First-principles data

formula, symmetry, case, method, remark, result, measured
HgZnSeS, #160, temp. 300 K, r²SCAN+rVV10, -, lattice thermal conductivity 1.7 W/(m K); isotopically pure lattice thermal conductivity 1.7 W/(m K); lattice thermal conductivity in 100 nm grains 1.4 W/(m K); lattice thermal diffusivity 1.0 mm²/s; isochoric heat capacity 1.63 MJ/(m³ K); heat capacity weighted anharmonic linewidth percent of frequency 5.2, -
CaCr₂Se₄, #10, temp. 600 K, r2SCAN, -, lattice thermal conductivity 3.3 W/(m K); isotopically pure lattice thermal conductivity 3.4 W/(m K); lattice thermal conductivity in 100 nm grains 2.8 W/(m K); lattice thermal diffusivity 1.9 mm²/s; isochoric heat capacity 1.78 MJ/(m³ K); heat capacity weighted anharmonic linewidth percent of frequency 2.3, -
BSe, #166, temp. 300 K, r²SCAN+rVV10, -, lattice thermal conductivity 78 W/(m K); isotopically pure lattice thermal conductivity 160 W/(m K); lattice thermal conductivity in 100 nm grains 31 W/(m K); lattice thermal diffusivity 43 mm²/s; isochoric heat capacity 1.83 MJ/(m³ K); heat capacity weighted anharmonic linewidth percent of frequency 0.15, -
TiSn₉O₂₀, #12, temp. 600 K, r2SCAN, -, lattice thermal conductivity (a) 12 W/(m K); lattice thermal conductivity (b) 11 W/(m K); lattice thermal conductivity (c) 10 W/(m K), -
hexagonal TaB₂, -, temp. 600 K, r2SCAN, "metallic, and in good metals electrons carry most of the heat; by r2SCAN, their part is 62 W/(m K) at 300 K; the lattice part leaves out scattering by electrons, so may be too high", lattice thermal conductivity (a) 21 W/(m K); lattice thermal conductivity (b) 21 W/(m K); lattice thermal conductivity (c) 14 W/(m K), -
AgCuScF₆, #15, temp. 300 K, r2SCAN, -, lattice thermal conductivity 1.0 W/(m K); isotopically pure lattice thermal conductivity 1.0 W/(m K); lattice thermal conductivity in 100 nm grains 0.99 W/(m K); lattice thermal diffusivity 0.42 mm²/s; isochoric heat capacity 2.50 MJ/(m³ K); heat capacity weighted anharmonic linewidth percent of frequency 6.8, -
LiSrSbS3, P21/c, at 300 K, r2SCAN, -, lattice thermal conductivity 1.4 W/(m K); isotopically pure lattice thermal conductivity 1.4 W/(m K); lattice thermal conductivity in 100 nm grains 1.1 W/(m K); lattice thermal diffusivity 0.88 mm²/s; isochoric heat capacity 1.55 MJ/(m³ K); heat capacity weighted anharmonic linewidth percent of frequency 3.8, -
monoclinic Sm₂MoO₆, -, temp. 300 K, r2SCAN, -, lattice thermal conductivity 2.8 W/(m K); isotopically pure lattice thermal conductivity 2.8 W/(m K); lattice thermal conductivity in 100 nm grains 2.2 W/(m K); lattice thermal diffusivity 1.2 mm²/s; isochoric heat capacity 2.37 MJ/(m³ K); heat capacity weighted anharmonic linewidth percent of frequency 2.4, -
Ba₂AlNbO₆, #225, temp. 600 K, r2SCAN, -, lattice thermal conductivity 4.3 W/(m K); isotopically pure lattice thermal conductivity 4.3 W/(m K); lattice thermal conductivity in 100 nm grains 3.3 W/(m K); lattice thermal diffusivity 1.4 mm²/s; isochoric heat capacity 3.06 MJ/(m³ K); heat capacity weighted anharmonic linewidth percent of frequency 4.6, -
KGdTe4, P4/nbm, at 600 K, r²SCAN+rVV10, -, lattice thermal conductivity 0.78 W/(m K); isotopically pure lattice thermal conductivity 0.78 W/(m K); lattice thermal conductivity in 100 nm grains 0.66 W/(m K); lattice thermal diffusivity 0.64 mm²/s; isochoric heat capacity 1.22 MJ/(m³ K); heat capacity weighted anharmonic linewidth percent of frequency 5.3, -
AgHgCl4, P21/c, at 300 K, r²SCAN+rVV10, -, lattice thermal conductivity (b) 2.3 W/(m K), -
Mg₂ZnRuO₆, #146, temp. 600 K, r2SCAN, -, lattice thermal conductivity (a) 1.8 W/(m K); lattice thermal conductivity (b) 1.8 W/(m K); lattice thermal conductivity (c) 1.6 W/(m K), -
BeSnAsP, #9, temp. 300 K, r2SCAN, -, lattice thermal conductivity 28 W/(m K); isotopically pure lattice thermal conductivity 30 W/(m K); lattice thermal conductivity in 100 nm grains 7.8 W/(m K); lattice thermal diffusivity 17 mm²/s; isochoric heat capacity 1.67 MJ/(m³ K); heat capacity weighted anharmonic linewidth percent of frequency 0.40, -
KScO2, R-3m, at 600 K, r2SCAN, -, lattice thermal conductivity (a) 5.3 W/(m K); lattice thermal conductivity (b) 5.3 W/(m K); lattice thermal conductivity (c) 3.4 W/(m K), -
In2AlSb3, I-4m2, at 300 K, r²SCAN+rVV10, -, lattice thermal conductivity (a) 14 W/(m K); lattice thermal conductivity (b) 14 W/(m K); lattice thermal conductivity (c) 7.7 W/(m K), -
Gd₁₁Y₅O₂₄, #5, temp. 300 K, r2SCAN, -, lattice thermal conductivity 9.7 W/(m K); isotopically pure lattice thermal conductivity 9.7 W/(m K); lattice thermal conductivity in 100 nm grains 4.5 W/(m K); lattice thermal diffusivity 4.4 mm²/s; isochoric heat capacity 2.21 MJ/(m³ K); heat capacity weighted anharmonic linewidth percent of frequency 1.5, -
anhydrite III (CaSO₄), #181, temp. 600 K, r2SCAN, -, lattice thermal conductivity (a) 1.3 W/(m K); lattice thermal conductivity (b) 1.3 W/(m K); lattice thermal conductivity (c) 1.9 W/(m K), -
Sr₂CoRuO₆, #12, temp. 600 K, r²SCAN+U, -, lattice thermal conductivity (a) 2.0 W/(m K); lattice thermal conductivity (b) 2.4 W/(m K); lattice thermal conductivity (c) 2.4 W/(m K), -
Cs₆AlSb₃, #11, temp. 300 K, r²SCAN+rVV10, -, lattice thermal conductivity (a) 0.36 W/(m K); lattice thermal conductivity (b) 0.44 W/(m K); lattice thermal conductivity (c) 0.35 W/(m K), -
CaTeO₄, #60, temp. 600 K, r2SCAN, -, lattice thermal conductivity (a) 2.5 W/(m K); lattice thermal conductivity (b) 2.3 W/(m K); lattice thermal conductivity (c) 3.9 W/(m K), -
MnVO(PO₄), #2, temp. 300 K, r²SCAN+U, -, lattice thermal conductivity (a) 8.1 W/(m K); lattice thermal conductivity (b) 6.8 W/(m K); lattice thermal conductivity (c) 5.8 W/(m K), -
Sc2Zr3Fe2, C2/m, at 300 K, r2SCAN, "metallic, and in good metals electrons carry most of the heat; the lattice part leaves out scattering by electrons, so may be too high", lattice thermal conductivity 5.6 W/(m K); isotopically pure lattice thermal conductivity 5.7 W/(m K); lattice thermal conductivity in 100 nm grains 4.2 W/(m K); lattice thermal diffusivity 2.8 mm²/s; isochoric heat capacity 1.98 MJ/(m³ K); heat capacity weighted anharmonic linewidth percent of frequency 0.86, -
wurtzite CdSe, P63mc, at 300 K, r²SCAN+rVV10, -, lattice thermal conductivity 5.3 W/(m K); isotopically pure lattice thermal conductivity 5.4 W/(m K); lattice thermal conductivity in 100 nm grains 3.0 W/(m K); lattice thermal diffusivity 3.7 mm²/s; isochoric heat capacity 1.41 MJ/(m³ K); heat capacity weighted anharmonic linewidth percent of frequency 2.7, thermal conductivity 9 W/(m K) (295 K)
Ca₂P₂S₆, #14, temp. 300 K, r2SCAN, -, lattice thermal conductivity (a) 1.4 W/(m K); lattice thermal conductivity (b) 1.4 W/(m K); lattice thermal conductivity (c) 1.2 W/(m K), -